DFT results

Sr5Ag in P4/mmm, +2% (100) biaxial strain, out-of-plane dimension fixed by HISS (remark: doubtful) => strain energy 4.161 meV per atom
Hf3ZrS5Se3 in P3m1 by PET-OMAD-S+D3(BJ) (machine-learned potential) (remark: without LO-TO splitting) => highest phonon wavenumber at q = 0 (without LO–TO splitting) 332 cm⁻¹
TiSnPtSe6 in P312 by B3LYP => calculated minimum direct energy gap 1.460 eV
La2Ni4AlSi3 in P-4m2 by PET-OMat-S (machine-learned potential) => formation energy from the elements -0.7 eV per atom
Ba2NiLi3Si2 in P3m1 by MACE-MPA-0 (machine-learned potential) (remark: without LO-TO splitting) => highest phonon wavenumber at q = 0 (without LO–TO splitting) 408 cm⁻¹
RhNiCuAl in Pmmm by DFT-HSE06 => calculated bandgap energy 0.0 eV
Zn3HgS4 in Pmm2 by DFT-HSE06 => calculated minimum direct energy gap 2.255 eV
RuNiAl2 in P4/mmm by PET-OMat-S (machine-learned potential) (remark: without LO-TO splitting) => highest phonon wavenumber at q = 0 (without LO–TO splitting) 376 cm⁻¹
Fe3PtCo4 in P4/mmm by DFT-PBEsol => density of states within about 0.2 eV of the Fermi energy 0.741 states/eV per atom, spin polarisation of the electronic states near the Fermi level -58.62 %, largest atomic spin magnetic moment 2.744 μ_B
W3FeCo4 in I4/mmm, in the unit cell of Cr3FeCo4 by DFT-PBEsol => B0 541 GPa
Mn5Fe in Cmmm by PET-OMat-S (machine-learned potential) => lowest optical phonon frequency at Γ (imaginary shown as negative) 159.2 cm⁻¹
YRh2GaGe in P4/nmm by SevenNet-0 (machine-learned potential) => volume 18 Å^3/atom
CuAs2O4 in P42/mbc, -0.75% isotropic strain within the (110) plane by PET-OMat-S+D3(BJ) (machine-learned potential) => volume 15 Å^3/atom; vs observed: unstrained CuAs2O4 (P42/mbc): volume = 14.65 Å³/atom (diffraction)
La4SnSe3 in I4/mmm by DFT-r2SCAN => density of states within about 0.2 eV of the Fermi energy 0.427 states/eV per atom
Y6WO12 in R-3, uniaxial strain ε = +1% along [0001] by DFT-r2SCAN (remark: doubtful) => conduction-band effective mass 5.97 m0
BiAsSb2S3Te3 in Pm by HSE06+D3(BJ) => 589 nm reflectivity 54.72 %, refractive index n (λ = 589 nm) 5.454, optical extinction coefficient at a wavelength of 589 nm 2.555, refractive index n (λ = 193 nm) 1.002, optical extinction coefficient at a wavelength of 193 nm 1.735
WPt4Cu3 in I4/mmm by EAM (force field) => volume 14 Å^3/atom
VWCN in P3m1, uniaxial strain ε = +1.6% along [1-100] by LAK => density of states within about 0.2 eV of the Fermi energy 0.531 states/eV per atom
Rb2SnH5F in I4mm, uniaxial strain ε = +1.5% along [100] by HSE06+BSE => exciton binding energy (lowest direct state) 0.928 eV
SnGe in P-6m2 by PET-OMat-S (machine-learned potential) => volume 30 Å^3/atom
Sr2HfTiO6 in P4/mmm, 10 GPa by DFT-HSE06 => volume 12 Å^3/atom
ZrPd2Sb in P63/mmc by PET-OMat-S (machine-learned potential) => B0 136 GPa
B2 TiAu in Pm-3m, at 5 GPa by LDA (VWN) => density of states within about 0.2 eV of the Fermi energy 1.767 states/eV per atom, mean Fermi velocity ⟨vF⟩ 2.616 10⁵ m/s, largest atomic spin magnetic moment 0.001 μ_B; vs observed: TiAu (orthorhombic Pmma) at ambient pressure: ordered moment = 0.15 μB (for Ti, neutron diffraction)
Y2CoPt3Si4 in P-4m2 by DFT-PBEsol => elastic stiffness coefficient c13 147.1 GPa, elastic stiffness coefficient c33 242.7 GPa, elastic stiffness coefficient c44 76.04 GPa, largest atomic spin magnetic moment 0.630 μ_B, ν (Hill average) 0.339, polycrystalline longitudinal elastic wave velocity vl 5.073 km/s
W3Ir2Ni in P4/mmm by MS-B86bl => density of states within about 0.2 eV of the Fermi energy 0.647 states/eV per atom
C12H12N2Te2 in P-1, +2.4% [001] uniaxial strain, lateral dimensions fixed by rVV10 => conduction-band effective mass 0.96 m0
Hf2W in C2/m by DFT-PBEsol => ρ_calc 15.58 g cm⁻³, average nearest-neighbor distance ⟨dNN⟩ 2.753 angstrom, a 10.11 angstrom, b lattice parameter 4.721 angstrom, unit cell dimension c 5.843 angstrom, ∠(a, c) of the conventional cell 124.2 degrees
chalcopyrite CdSnP2 in I-42d, -1% biaxial strain in the (100) plane by DFT-r2SCAN => conduction-band effective mass 0.07 m0; vs observed: unstrained CdSnP2 (chalcopyrite, I-42d): electron mass = 0.036 m_e (300 K)
Hf2ZrScNb4 in Cm by DFT-r2SCAN => density of states within about 0.4 eV of the Fermi energy 1.286 states/eV per atom, energy relative to the Cmm2 ordering with 0% unlike pairs 2.638 meV per atom
ScGaInBN4 in Pm by PET-OMat-S (machine-learned potential) => formation energy from the elements -0.6 eV per atom
MgCd2HgTe4 in P3m1, P3m1 chemical order, 10% hetero-pairs by DFT (LDA) => volume 33 Å^3/atom
MnNi2As in P4/mmm, -1.6% isotropic strain within the (001) plane by PET-OMat-S (machine-learned potential) => strain energy 2.783 meV per atom, average of the two in-plane principal stresses (tension taken as positive) -2.295 GPa